At the r2SCANh level, Pb$_5$S$_2$I$_6$ (C2/m, monoclinic) shows a mean atomic volume of 37.3 Å³/atom. In experiments on it, the volume is 35.26 Å³/atom (diffraction). According to DFT-r2SCAN, Rb$_5$Li$_6$B$_{11}$O$_{22}$ (C2, monoclinic) has a formation energy from the elements of -2.50 eV per atom. At the PBEsol+U level, CoBr2 (P-3m1) (remark: of the electrons alone, at long wavelengths, on the crystal relaxed again in that) shows a refractive index of 2.10 and a birefringence of 0.337. At the SCAN level, skutterudite IrAs$_3$ shows a cell parameter a of 8.468 Å. Measurements on it find a = 8.467 Å. According to DFT-HSE06, carlinite (Tl$_2$S) has a calculated energy gap of 1.20 eV. In the lab, Tl2S (R3) shows a band gap of 1.12 eV (anti-CdI2-type superstructure, optical absorption). According to DFT-PBE, Cu3CdTi4O12 (Im-3) has a formation energy from the elements of -2.04 eV per atom. At the PBE0 level, layered perovskite Nd$_2$Ti$_2$O$_7$ (remark: of the electrons alone, at long wavelengths) shows a refractive index of 2.15 and a birefringence of 0.0862. At the r2SCAN+D3 level, the thallium copper tin sulfide Tl$_2$Cu$_2$SnS$_4$ (Ibam, orthorhombic) shows a calculated minimum direct band gap of 0.84 eV.